First-principles data

Task: estimate the DFT (LDA) result for a wurtzite magnesium telluride(112̄0) slab (film 20.5 angstroms in thickness) (remark: doubtful: it includes the strain energy of another functional's geometry).
Answer: surface formation energy 0.39 J/m^2

Task: estimate the DFT-r2SCAN result for a neutral Cl vacancy (site 2 of 2) in Cs2PtCl3F3 (Fmm2) (36-atom cell).
Answer: M_tot per cell 1 μ_B and largest single-site spin moment (m_max) 0.407 μ_B

Task: estimate the HSE06@PBE result for an yttrium orthoaluminate(112̄0) slab (R3̄c) (film 8.0 angstroms in thickness).
Answer: E_vac − E_VBM 7.66 eV

Q: What does DFT-r2SCAN give for a sheet of WSSe (P-3m1) (3 layers)?
A: The computed band-gap energy is 1.14 eV.
Experimentally, WSSe (P3m1) has an optical gap of 1.89 eV (film, 1 layer, 4 K, reflectance contrast and photoluminescence).

Task: estimate the PET-MAD-S 1.6+D3(BJ) (machine-learned potential) result for an isolated sheet of ZrHfSe₃S.
Answer: formation enthalpy -1.56 eV atom⁻¹

Q: What does PBE+D3 give for an isolated sheet of Sb₂Se₂Te (R3̄m) (2 layers thick)?
A: The conduction band minimum below the vacuum level is 4.63 eV.

Task: estimate the DFT (LDA) result for a PtSnS₄(1 1 0) slab (Imma) (film 5.1 angstroms in thickness).
Answer: conduction band minimum below the vacuum level 5.53 eV

Q: What does HSE06@PBE give for HfGeSiN4 (Cc)?
A: The computed band-gap energy is 2.77 eV.